alpha-BeCl2 (uniaxial [001] strain of +1.5%) was studied in r2SCAN+D3(BJ), where its cell length a equals 5.151 Å, its b equals 9.622 Å, its c lattice constant equals 5.279 Å, its mass per unit volume equals 2.029 g/cm3, its average nearest-neighbor distance equals 2.031 Å and its min. Be–1NN distance equals 2.031 Å. Experiment gives BeCl2 (Ibam) a = 5.285, b = 9.807, c = 5.227 Å (diffraction, on the paper's own axes). Experiment gives unstrained BeCl2 (orthorhombic, Ibam) a density of 1.9 g/cm³ (298 K).
Within r²SCAN, pyrite-type RuS2 in Pa-3 (at 6 GPa) is found to have a cell length a of 5.575 Å, a mass per unit volume of 6.333 g/cm3, an average nearest-neighbor distance of 2.222 Å, a min. Ru–1NN distance of 2.336 Å, a maximum first-shell Ru–neighbour separation r_max of 2.336 Å and a ΔV/V0 of -3.013 %. As measured, RuS2 (C2 (pyrite type), Pa-3) at ambient pressure has a = 5.57 Å. As measured, RuS2 (laurite, Pa-3) at ambient pressure has a density of 6.23 g/cm³ (calculated from X-ray cell).
orthorhombic AlVAs2I2 in Amm2, no. 38 (uniaxial [100] strain of -1.5%) was studied in PBE+D3(BJ), where its cell length a equals 12.01 Å, its b equals 3.840 Å, its c lattice constant equals 6.441 Å, its mass per unit volume equals 5.386 g/cm3, its average nearest-neighbor distance equals 2.672 Å and its min. Al–1NN distance equals 2.547 Å.
orthorhombic Ti2S3O in Amm2, no. 38 (uniaxial [010] strain of +0.8%) was studied in GGA-PBEsol, where its cell length a equals 3.242 Å, its b equals 8.312 Å, its c lattice constant equals 7.247 Å, its mass per unit volume equals 3.536 g/cm3, its average nearest-neighbor distance equals 2.166 Å and its min. O–1NN distance equals 1.926 Å.
monoclinic CoNi3Si8 in C2/m, no. 12 (uniaxial [010] strain of +1%) was studied in GGA-PBEsol, where its cell length a equals 12.55 Å, its b equals 3.830 Å, its c lattice constant equals 6.520 Å, its mass per unit volume equals 4.953 g/cm3, its average nearest-neighbor distance equals 2.302 Å and its min. Si–1NN distance equals 2.288 Å.
orthorhombic ordered Ge0.25Si0.75O2 in Pmmm, no. 47 was studied in GGA-PBEsol, where its cell length a equals 2.734 Å, its b equals 6.004 Å, its c lattice constant equals 6.033 Å, its mass per unit volume equals 4.778 g/cm3, its average nearest-neighbor distance equals 1.787 Å and its min. O–1NN distance equals 1.770 Å.
monoclinic KLuAg8Sb4 in C2/m, no. 12 was studied in GGA-PBE, where its cell length a equals 16.88 Å, its b equals 4.596 Å, its c lattice constant equals 8.564 Å, its mass per unit volume equals 8.120 g/cm3, its average nearest-neighbor distance equals 2.896 Å and its lattice parameter β (conventional cell) equals 105.6 °.
Within GGA-PBEsol, Ba3Mn2O8 in R-3m (+0.5% uniaxial strain along [0001]) is found to have a cell length a of 5.649 Å, a c lattice constant of 21.35 Å, a mass per unit volume of 5.486 g/cm3, an average nearest-neighbor distance of 1.908 Å, a min. Mn–1NN distance of 1.676 Å and a maximum first-shell Mn–neighbour separation r_max of 1.698 Å. Experimentally, unstrained Ba3Mn2O8 (R-3m) has a density of 5.25 g/cm³. Experimentally, unstrained Ba3Mn2O8 (R-3m) has a = 5.711, c = 21.444 Å (295 K, diffraction).